With PET-OMAD-S+D3(BJ) (machine-learned potential), we obtain for monoclinic tetrathiafulvalene (C6H4S4) (under biaxial strain of +1.5% in the (001) plane) a cell volume per atom of 12.5 Å^3/atom. Measurements on unstrained C6H4S4 (P21/c) find a volume of 14.38 Å³/atom (290 K, diffraction).

Calculations on GeNi2Si3Ti3 (Cm) with r²SCAN+rVV10 yield a cell volume per atom of 13.7 Å^3/atom.

Calculations on Mo5Ta3 (Imm2) (external pressure of 2 GPa) with MACE-MPA-0 (machine-learned potential) yield a cell volume per atom of 16.4 Å^3/atom.

With PET-OMat-S (machine-learned potential), we obtain for PdPt3Se8 (R-3) (under biaxial strain of +0.8% in the (0001) plane) a cell volume per atom of 20.5 Å^3/atom.

With DFT-r2SCAN, we obtain for Ga5AlN3As3 (P3m1) (+2.4% biaxial strain in the (0001) plane) a cell volume per atom of 17.1 Å^3/atom.

With DFT-PBEsol, we obtain for AuIr3Y4 (P4/mmm) (external pressure of 3 GPa) a cell volume per atom of 19.7 Å^3/atom.

With PET-OMat-S (machine-learned potential), we obtain for Cu2In2MgS5 (Cc) a cell volume per atom of 22.0 Å^3/atom.

With DFT-r2SCAN, we obtain for FeCo2B (Pnma) a cell volume per atom of 9.5 Å^3/atom.

With rev-vdW-DF2, we obtain for SSe4SnZn4 (R3m) a cell volume per atom of 20.0 Å^3/atom.

With SevenNet-0 (machine-learned potential), we obtain for Sc5Co4Cu (P4/mmm) a cell volume per atom of 15.6 Å^3/atom.

Calculations on CoPd2PtSe6 (R-3) with HISS yield a cell volume per atom of 19.2 Å^3/atom.

Calculations on Ta2Co2Al (P4/mbm) with DFT-PBEsol yield a cell volume per atom of 14.1 Å^3/atom.